First-principles data

CuAu3Sn4Sb4 in No. 215; r2SCAN; formation energy: 0.06 eV/atom
BeCd4Se2Te3 in No. 8; PBEsol; hole mass (harmonic mean over directions): 0.200 m_e
Cd2Hg2SeSTe2 in No. 6; Stillinger-Weber (force field); transverse speed of sound in a polycrystal: 1.704 km/s; elastic Debye temperature: 183.1 K
TaAgCu2 in No. 225; PET-MAD-S 1.6 (machine-learned potential); bulk modulus: 162 GPa
CsMg4PAs2 in No. 123, (100) in-plane biaxial strain of -2%; HSE06; lowest optical phonon at the zone centre (negative if imaginary): 45.63 cm⁻¹
Ti2Zn in No. 194; LDA; volume: 15.0 Å³/atom
Fe3N2 in No. 139, [100] axis strained uniaxially by +0.75%; BEEF-vdW (remark: not the ground state); net magnetic moment: 0.00 μB/atom
Pt5Zn in No. 123; PET-OMat-S (machine-learned potential); volume: 15.3 Å³/atom
Mo3Cu in No. 71; EAM (force field) (remark: doubtful: it relaxed to a cell whose proportions differ from the given one's by over 8%); volume: 15.2 Å³/atom
zinc-blende cadmium selenide, (110) in-plane biaxial strain of -2%; PBEsol; volume: 27.6 Å³/atom; vs measured: unstrained CdSe (P63mc): volume 28.05 Å³/atom (diffraction)
Sc2SnSeS3 in No. 8; PET-OMat-S (machine-learned potential); bulk modulus: 44 GPa
Ta3CN2 in No. 38; r2SCAN; formation energy: -1.04 eV/atom